First-principles data

formula	space group	system	method	calculated largest gap near E_F [eV]	calculated energy gap between occupied and unoccupied states [eV]	lab value
perovskite YVO3	Pnma, orthorhombic	H_O center (4-fold site), substitution level 1/24	r2SCAN+D3(BJ)	0.360	0.137	undoped YVO3 (orthorhombic perovskite, G-type spin and C-type orbital order, Pnma): band gap 1.5 eV (single crystal, 10 K, reflectivity with Kramers-Kronig analysis)